Simulation summary

formula, space group, theory, atomic volume [Å^3/atom], lab value
C15 TaCo2, Fd-3m, mBEEF, 12.5, volume = 12.59 Å³/atom (diffraction)
In2Cu2NiAuTi2, P-4m2, SevenNet-l3i5 (machine-learned potential), 15.8, -